Formula & Symmetry & Method & HSE06 bulk modulus [GPa] & Shear modulus calculated with the HSE06 hybrid functional [GPa] & Young's modulus calculated with HSE06 [GPa] & experimental value \\
\hline
alpha-gallium oxide & - & HSE06 & 236 & 103 & 270 & bulk modulus 220 GPa (powder, synchrotron X-ray diffraction in a diamond-anvil cell); Ga2O3 (C2/m): shear modulus 79.9 GPa (single crystal, resonant ultrasound spectroscopy); Ga2O3 (R-3c): Young's modulus 283.4 GPa (film, (0001) face, nanoindentation) \\
Ca$_{2}$AuBi & P2$_{1}$/m & HSE06 & 42 & 26 & 65 & - \\
SrGeTeO$_{6}$ & P312 & HSE06 & 112 & 57 & 145 & - \\
defect chalcopyrite zinc thiogallate & - & HSE06 & 48 & 30 & 75 & - \\